Calculations on hexagonal B2NP (P-6m2) with rev-vdW-DF2 yield an average volume per atom of 12.3 A^3/atom.
Calculations on GeSiN2O (Cm) (-2.25% biaxial strain in the (001) plane) with PBE yield an average volume per atom of 12.6 A^3/atom.
With r2SCAN, we obtain for monoclinic Nb2WMo (P2/m) (-1.2% biaxial strain in the (100) plane) an average volume per atom of 16.6 A^3/atom.
Calculations on monoclinic silica (SiO2) (C2/c) (+0.8% uniaxial strain along [001]) with PBEsol yield an average volume per atom of 15.2 A^3/atom. As measured, unstrained SiO2 (C2/c) has a volume of 17.22 Å³/atom (diffraction).